{"formula": "B2 Te5", "sg": "I4/m", "xc": "GGA-PBE", "remark": "without LO-TO splitting", "highest phonon wavenumber at q = 0 (without LO–TO splitting) [cm⁻¹]": 616}
{"formula": "TlGaTe2", "sg": "R-3m", "xc": "GGA-PBEsol", "remark": "without LO-TO splitting", "highest phonon wavenumber at q = 0 (without LO–TO splitting) [cm⁻¹]": 146}
{"formula": "HgSnCO", "sg": "R3m", "xc": "PBE+D3", "remark": "without LO-TO splitting", "highest phonon wavenumber at q = 0 (without LO–TO splitting) [cm⁻¹]": 582}
{"formula": "C", "sg": "Fd-3m", "xc": "vdW-DF-cx", "remark": "without LO-TO splitting", "highest phonon wavenumber at q = 0 (without LO–TO splitting) [cm⁻¹]": 1309, "experimental value": "highest zone-centre phonon 1332 cm⁻¹ (diamond, single crystal, Raman)"}
{"formula": "In2SeS", "sg": "R3m", "case": "+1.5% uniaxial strain along [0001]", "xc": "PBE+D3(BJ)", "remark": "without LO-TO splitting", "highest phonon wavenumber at q = 0 (without LO–TO splitting) [cm⁻¹]": 263}
{"formula": "MoWO6", "sg": "P4mm", "xc": "GGA-PBE", "remark": "without LO-TO splitting", "highest phonon wavenumber at q = 0 (without LO–TO splitting) [cm⁻¹]": 986}
{"formula": "Au1 Bi1 S2", "sg": "P3m1", "xc": "PET-OMAD-S (machine-learned potential)", "remark": "without LO-TO splitting", "highest phonon wavenumber at q = 0 (without LO–TO splitting) [cm⁻¹]": 271}
{"formula": "S1 Se1 Te1 Zn3", "sg": "P3m1", "xc": "Stillinger-Weber (force field)", "remark": "without LO-TO splitting", "highest phonon wavenumber at q = 0 (without LO–TO splitting) [cm⁻¹]": 422}
{"formula": "Hf2 O6 Sn1 Sr1", "sg": "P4/mmm", "case": "pressure: 3 GPa", "xc": "GGA-PBE", "remark": "without LO-TO splitting", "highest phonon wavenumber at q = 0 (without LO–TO splitting) [cm⁻¹]": 785}
{"formula": "SrCaZr2O6", "sg": "P4/mmm", "xc": "GGA-PBE", "remark": "without LO-TO splitting", "highest phonon wavenumber at q = 0 (without LO–TO splitting) [cm⁻¹]": 776}
{"formula": "2H-WSe2", "sg": "P63/mmc", "xc": "LDA+SOC", "remark": "without LO-TO splitting", "highest phonon wavenumber at q = 0 (without LO–TO splitting) [cm⁻¹]": 309, "experimental value": "highest zone-centre phonon 310 cm⁻¹ (resonant Raman scattering)"}
{"formula": "SnSi5", "sg": "I-4m2", "case": "on the lattice of GeSi5", "xc": "GFN1-xTB (tight binding)", "remark": "without LO-TO splitting", "highest phonon wavenumber at q = 0 (without LO–TO splitting) [cm⁻¹]": 497}
{"formula": "GeBiGaS4", "sg": "I-4m2", "xc": "PET-OMat-S (machine-learned potential)", "remark": "without LO-TO splitting", "highest phonon wavenumber at q = 0 (without LO–TO splitting) [cm⁻¹]": 253}
{"formula": "Ga1 N3 Sc2", "sg": "P-3m1", "xc": "GGA-PBEsol", "remark": "without LO-TO splitting", "highest phonon wavenumber at q = 0 (without LO–TO splitting) [cm⁻¹]": 650}
{"formula": "Ag1 Cl2 Li1", "sg": "P4/mmm", "xc": "GGA-PBEsol", "remark": "without LO-TO splitting", "highest phonon wavenumber at q = 0 (without LO–TO splitting) [cm⁻¹]": 210}
{"formula": "S4 Sn1 Zr1", "case": "nanosheet", "xc": "GGA-PBEsol", "remark": "without LO-TO splitting", "highest phonon wavenumber at q = 0 (without LO–TO splitting) [cm⁻¹]": 347}
{"formula": "ordered Ge0.875Sn0.125", "sg": "P3m1", "xc": "GGA-PBE", "remark": "without LO-TO splitting", "highest phonon wavenumber at q = 0 (without LO–TO splitting) [cm⁻¹]": 270, "experimental value": "Ge0.875Sn0.125 (alloy, diamond cubic, biaxially strained, Fd-3m): highest zone-centre phonon 295 cm⁻¹ (film, 125 K, Raman spectroscopy)"}
{"formula": "Bi1 Ga1 In2 O6", "sg": "R3", "xc": "SevenNet-l3i5 (machine-learned potential)", "remark": "without LO-TO splitting", "highest phonon wavenumber at q = 0 (without LO–TO splitting) [cm⁻¹]": 565}
{"formula": "Li3Sb", "sg": "Fm-3m", "xc": "r²SCAN", "remark": "without LO-TO splitting", "highest phonon wavenumber at q = 0 (without LO–TO splitting) [cm⁻¹]": 345}
{"formula": "B2 RuAl", "xc": "rev-vdW-DF2", "remark": "without LO-TO splitting", "highest phonon wavenumber at q = 0 (without LO–TO splitting) [cm⁻¹]": 306}
{"formula": "Fe1 O3 Sb1", "sg": "R3m", "xc": "PET-OMat-S (machine-learned potential)", "remark": "without LO-TO splitting", "highest phonon wavenumber at q = 0 (without LO–TO splitting) [cm⁻¹]": 632}
{"formula": "Cu1 Sc1 Te2", "sg": "P3m1", "xc": "SevenNet-l3i5 (machine-learned potential)", "remark": "without LO-TO splitting", "highest phonon wavenumber at q = 0 (without LO–TO splitting) [cm⁻¹]": 233}
{"formula": "Ge1 Ru1", "sg": "Pm-3m", "case": "+2.4% strain along [001], no Poisson relaxation", "xc": "PET-OMat-S (machine-learned potential)", "remark": "without LO-TO splitting", "highest phonon wavenumber at q = 0 (without LO–TO splitting) [cm⁻¹]": 145}
{"formula": "Al1 B2 Ti3", "sg": "P63/mmc", "xc": "PET-MAD-S 1.6 (machine-learned potential)", "remark": "without LO-TO splitting", "highest phonon wavenumber at q = 0 (without LO–TO splitting) [cm⁻¹]": 597}
{"formula": "Hf1 Rb4 Se4", "sg": "P-43m", "xc": "GGA-PBEsol", "remark": "without LO-TO splitting", "highest phonon wavenumber at q = 0 (without LO–TO splitting) [cm⁻¹]": 235}
{"formula": "ordered Zr0.5Ti0.5O2", "sg": "I-4m2", "case": "ε_[001] = -3%, uniaxial", "xc": "GGA-PBE", "remark": "without LO-TO splitting", "highest phonon wavenumber at q = 0 (without LO–TO splitting) [cm⁻¹]": 627, "experimental value": "unstrained Zr0.5Ti0.5O2 (zirconium titanate, Zr/Ti disordered, Pbcn): highest zone-centre phonon 790 cm⁻¹ (powder, Raman spectroscopy)"}
{"formula": "ordered Cd0.5Mg0.5Cl2", "sg": "C2/m", "xc": "BLYP+D3", "remark": "without LO-TO splitting", "highest phonon wavenumber at q = 0 (without LO–TO splitting) [cm⁻¹]": 300}
{"formula": "ordered Sn0.6Ge0.1Si0.3", "sg": "Cm", "xc": "SevenNet-0 (machine-learned potential)", "remark": "without LO-TO splitting", "highest phonon wavenumber at q = 0 (without LO–TO splitting) [cm⁻¹]": 403}
{"formula": "Si2 Tc2 Th1", "sg": "I4/mmm", "case": "(001) in-plane biaxial strain of -1.6%", "xc": "r²SCAN", "remark": "doubtful: the k-mesh, or the interpolation on it, may be too coarse; without LO-TO splitting", "highest phonon wavenumber at q = 0 (without LO–TO splitting) [cm⁻¹]": 385}
{"formula": "Ti1 W1", "sg": "Cmmm", "case": "(001) in-plane biaxial strain of +1%", "xc": "GGA-PBEsol", "remark": "without LO-TO splitting", "highest phonon wavenumber at q = 0 (without LO–TO splitting) [cm⁻¹]": 234}
{"formula": "cubic CsO4Cl", "case": "(111) in-plane biaxial strain of +2.4%", "xc": "revPBE", "remark": "without LO-TO splitting", "highest phonon wavenumber at q = 0 (without LO–TO splitting) [cm⁻¹]": 1002}
{"formula": "CaF2-type PtGa2", "xc": "GGA-PBE", "remark": "without LO-TO splitting", "highest phonon wavenumber at q = 0 (without LO–TO splitting) [cm⁻¹]": 163}